Calculated properties

formula  space group  case  experiment  functional  remark  atomic volume [Å^3/atom]
Co2B (dicobalt boride)  I4/mcm, no. 140  +0.5% uniaxial strain parallel to [110]  unstrained Co2B (I4/mcm): volume = 8.85 Å³/atom (diffraction)  HSE12s  doubtful: the cell isn't fully relaxed  10
AgAuCu3In  P3m1  -  -  r2SCAN meta-GGA  -  15
Co-Ir-Ni-Al compound CoIrNiAl  Pmmm, no. 47  -  -  PET-OMat-S (machine-learned potential)  -  12
BeMg3S2Se2  R3m, no. 160  (10-10) biaxial strain, ε = -0.75%  -  PET-OMAD-S (machine-learned potential)  -  22
Mo3Pt5  Pbam  -  -  SevenNet-0 (machine-learned potential)  -  16
Ti-Re-Fe compound TiReFe4  F-43m, no. 216  -  -  vdW-DF2  -  13
Ta-Sn compound Ta3Sn  Pm-3n, no. 223  (110) biaxial strain, ε = -2%  unstrained Ta3Sn (Pm-3n): volume = 18.36 Å³/atom (diffraction)  r2SCAN meta-GGA  -  18
ordered HgSe0.125Te0.875  R3m, no. 160  -  -  MACE-MPA-0 (machine-learned potential)  -  36
Ti-Mo-Cu compound Ti6MoCu  Pmmm, no. 47  -  -  EAM (force field)  doubtful: it relaxed to a cell whose proportions differ from the given one's by over 8%  17
ordered Cd0.5Zn0.5Se0.75Te0.25  C2, no. 5  (001) biaxial strain, ε = +1%  -  DFT (PBEsol)  -  27
magnesium cadmium mercury sulfide (MgCdHg4S6)  Cm, no. 8  +0.8% uniaxial strain parallel to [100]  -  r2SCAN meta-GGA  -  25
beryllium cadmium telluride (BeCd5Te6)  P3m1, no. 156  -  -  r2SCAN meta-GGA  -  33
Ir2Sb5O12  C2/m  -  -  SevenNet-0 (machine-learned potential)  -  14
L12 trinickel aluminide  -  +1.6% uniaxial strain parallel to [111]  -  DFT-LDA  -  11
Pb3Te2Br2  C2/m, no. 12  (001) biaxial strain, ε = +1.5%  -  r2SCAN meta-GGA  -  39
CsAuTe  Cmcm  -  CsAuTe (Pmma): volume = 39.55 Å³/atom (diffraction)  r2SCAN meta-GGA  -  43